Simulation summary

| Crystal | Space group | Case | Method | Remark | Result | experimental value |
|---|---|---|---|---|---|---|
| CoRh | P4/mmm | - | DFT (PBE) | - | theoretical band gap 0.00 eV | - |
| ordered Ga0.4Al0.6As(100) surface | Imm2 | d_slab = 8.1 Å | TPSS | - | theoretical smallest direct gap 1.237 eV | - |
| TiMo | Cmmm | (100) surface, 6.4 Å film | DFT (PBE) | - | work function 3.62 eV | - |
| NaLuS2 (sodium lutetium sulfide) | R-3m | Sr-on-Lu substitution, substituted fraction x = 1/7 | DFT (PBEsol) | - | lattice constant a 3.895 Å; lattice constant c 19.77 Å; mean distance from the doped site to its 6 nearest neighbours 2.870 Å; change in volume per atom 2.341 % | - |
| GeSi2 | P3m1 | (11-20) surface, 7.9 Å film, hydrogen-capped | HSEsol | - | theoretical smallest direct gap 1.835 eV | - |
| Mn2HgS3 | Imm2 | - | PET-OMat-S (machine-learned potential) | - | volume 23.7 Å³/atom | - |
| GaBP2 | R3m | neutral P-on-Ga antisite, 28-atom cell, from the pure elements | rSCAN | doubtful: it includes the strain energy of another functional's geometry | formation energy 1.62 eV | - |
| In2SeS | R3m | - | PET-MAD-S 1.6+D3(BJ) (machine-learned potential) | - | volume 27.7 Å³/atom | - |
| CrB-type calcium monosilicide(001) surface | - | d_slab = 5.8 Å | PBE+D3(BJ) | - | density of states within about 0.2 eV of the Fermi level 1.084 states/eV per atom | - |
| Al4SbPAs2 | Pm | - | PW91 | doubtful: it includes the strain energy of another functional's geometry | energy of mixing from Al2PAs and Al2SbAs in the Pmc21 structure 29.55 meV/atom | - |
| Al2O3 (aluminum oxide) | R-3 | neutral H at an interstitial site, 40-atom simulation cell, O-rich chemical potentials | revPBE | doubtful: it includes the strain energy of another functional's geometry | formation energy 5.02 eV | - |
| β-Ge3N4 | P63/m | (0001) surface, 7.8 Å film | rev-vdW-DF2 | doubtful: it includes the strain energy of another functional's geometry | surface energy 2.16 J/m2 | - |
| InGa2PAs2 | Imm2 | S-on-As substitution, x_S = 25% | DFT (r2SCAN) | - | lattice constant a 4.119 Å; lattice constant b 12.14 Å; lattice constant c 5.733 Å; mean distance from the doped site to its 4 nearest neighbours 2.521 Å; change in volume per atom 1.263 % | - |
| ordered Cd0.4Hg0.2Zn0.4Se | Cm | - | DFT (PBEsol) | - | hole mass (harmonic mean over directions) 0.118 m_e | - |
| ZrGeO4 | P4/nbm | Bi substituting for Ge, 1 in 4 | DFT (PBE) | doubtful: it includes the strain energy of another functional's geometry | substitution energy 3.08 eV | - |
| ordered Na2Se0.25S0.75 | Pm-3m | - | WC | doubtful: it includes the strain energy of another functional's geometry | energy of mixing from Na2S and Na2Se in the Fm-3m structure 3.171 meV/atom | - |
| ordered Hf0.5Zr0.5Se1.5Te0.5 | P3m1 | Bi-on-Te substitution, substituted fraction x = 1/4 | DFT (r2SCAN) | doubtful: it includes the strain energy of another functional's geometry | substitution energy 1.78 eV | - |
| ordered In0.5Sc0.25Al0.25N | Pm | - | mBJ | - | theoretical widest gap near the Fermi level 2.015 eV; theoretical gap between filled and empty levels 2.015 eV | - |
| zinc-blende ZnSe(110) surface | - | d_slab = 10.0 Å | HSE06@PBE | - | ionization potential 6.34 eV | ionisation energy 6.82 eV ((110) face) |
| PdNiSi2(010) surface | Pmn21 | d_slab = 10.7 Å | DFT (PBEsol) | - | work function 4.77 eV | - |
| TiO2 | Pnma | (010) surface, 5.6 Å film | MACE-MPA-0 (machine-learned potential) | doubtful | surface energy 0.24 J/m2 | TiO2 (rutile, P42/mnm): mean surface energy 2.2 J/m² (surface enthalpy) |
| Sn3Ge2Si | P3m1 | Al-on-Sn substitution (next to 3 Ge and 1 Sn), substituted fraction x = 1/12 | WC | - | density of states within about 0.4 eV of the Fermi level 0.140 states/eV per atom | - |
| zinc-blende CdTe | F-43m | Sb substituting for Cd, 1 in 16 | DFT (PBE) | - | largest spin moment on one atom 0.337 μB | - |
| wurtzite-derived zinc silicon nitride(100) surface | - | d_slab = 10.5 Å | HSE06@PBE | - | theoretical band gap 3.47 eV | - |